DFT results

Crystal  Symmetry  System  Functional  Remark  Result  experimental value
ScOI (scandium oxyiodide)  #59  -  r2SCAN+D4  -  electron DOS mass 2.74 m₀; smallest splitting between the lowest and next conduction bands near the conduction band minimum 0.66 eV; lightest principal electron mass 0.74 m₀; interband spacing to the next-higher band at the electron band edge 0.73 eV; density of states effective mass of holes m_dh 3.75 m₀; closest approach in energy of the top valence band to the next lower band around the VBM 0.00 eV  -
SrGa2I4  C2/m  -  r2SCAN+rVV10  -  largest Brillouin scattering figure of merit n⁷p²/ρv 6187.6 10⁻⁹ m² s/kg; dn_avg/dP 122.81 10⁻³ per GPa; stress-optical constant C_max 123.32 per TPa; maximum acousto-optic figure of merit M_2 for longitudinal waves 549.6 10⁻¹⁵ s³/kg  -
AlSeCl7  #160  -  r2SCAN+D4  -  net spin moment 0.00 Bohr magnetons per atom  -
Ti3C2O2  #166  -  r2SCAN+rVV10, from the Fermi surface  -  ⟨ω_p⟩ 2.12 eV  -
K2AgNbO4  Amm2  -  r2SCAN  -  theoretical density 4.41 g/cm^3; E_hull (compound itself excluded from the hull) 27 meV per atom; energy of cohesion 4.86 eV/atom  -
CaAc2Te3  #71  -  r2SCAN+rVV10  -  lowest of the three principal plasma energies 3.07 eV; solar absorptivity of a planar surface 57 %; negative of the ratio of the real to the imaginary part of the permittivity at 633 nm 0.00; reflectance (633 nm) 8 %; visible light transmittance of a film 200 nm thick 13 %; difference in reflectivity between polarization directions at a wavelength of 633 nm 8 points  -
Tl2FeIF4  #123  -  r2SCAN  -  net spin moment 0.00 Bohr magnetons per atom  -
Li2MgI4  #31  -  r2SCAN+rVV10  -  modulus of rigidity (G) 5.6 GPa; Young's modulus of elasticity 14.7 GPa  -
(NH4)2NaAlF6  #225  -  r2SCAN  -  theoretical density 2.27 g/cm^3; E_hull (compound itself excluded from the hull) -4 meV per atom; energy of cohesion 3.97 eV/atom  -
NaSnF3 (sodium trifluorostannate)  #161  -  PBEsol  -  lowest eigenvalue of the piezoelectric strain tensor d_3jk (field along polar axis 3) 12.4 pC/N; highest piezoelectric coupling k² for thickness-shear vibration 64.7 %; maximum effective transverse piezoelectric coefficient e31,f 1.15 C m⁻²; highest thin-film figure of merit for energy harvesting (e31,f²/ε) 11.3 GPa  -
Be2PH2Cl3  #5  -  r2SCAN  -  calculated E_g (direct) 5.59 eV  -
RbCuSe  #63  -  HSE06  -  net spin moment 0.00 Bohr magnetons per atom  -
ScTeCl  #63  -  r2SCAN  -  ε_inf 7.24  -
HoCuS2  #62  -  r2SCAN  without LO-TO splitting  highest-frequency Γ mode without LO–TO splitting 369 cm⁻¹  -
LiTaF6 (lithium hexafluorotantalate)  #148  -  r2SCAN  -  V/N 13.2 A^3/atom  -
Y2VO4(PO4)  #119  -  r2SCAN  -  theoretical density 4.23 g/cm^3; E_hull (compound itself excluded from the hull) 6 meV per atom; energy of cohesion 6.54 eV/atom  -
CsSn2Br5  #140  -  r2SCAN  -  r2SCAN starting-point direct band gap 2.83 eV  optical gap = 3.3 eV (powder, diffuse reflectance)
CaTl3  #139  -  r2SCAN  -  theoretical density 9.55 g/cm^3; energy of cohesion 2.35 eV/atom; density of states at the Fermi energy 0.483 per eV per atom  -
Na2TiO3  #70  -  HSE06  -  calculated E_g (direct) 4.73 eV  -
ScTeI  Pmmn  -  r2SCAN+D4, averaged at 300 K  -  mean hole effective mass m_h* 0.42 m₀  -
TaPdPt2  #139  temperature: 1000  PET-OMAD, anharmonic (SCPH), on a structure that the potential relaxed and DFT didn't  -  static frequency of the softest supercell mode at 1000 K from SCPH with an MLIP 36 cm⁻¹; static frequency of the softest cell-doubling mode at 1000 K (SCPH, machine-learned potential) 77 cm⁻¹; static ω(Γ) of the lowest optical branch at T = 1000 K (SCPH, MLIP) 116 cm⁻¹; SCPH anharmonicity score at 1000 K computed with a machine-learned interatomic potential 0.30; SCPH atomic volume at 1000 K using a machine learning interatomic potential 15.56 A^3/atom; F_vib(1000 K, SCPH, MLIP) -432.8 meV per atom  -
LiCaRhH6  F-43m  -  r2SCAN  -  net spin moment 0.00 Bohr magnetons per atom  -
LaN2  #15  -  r2SCAN  -  calculated band gap E_g 0.00 eV  -
Mn4AlB4  #71  -  a learned potential, at 300 K with vibrations, on a structure that the potential relaxed and DFT didn't  -  mean atomic volume at T = 300 K from a machine-learned force field with lattice vibrations 8.84 A^3/atom  -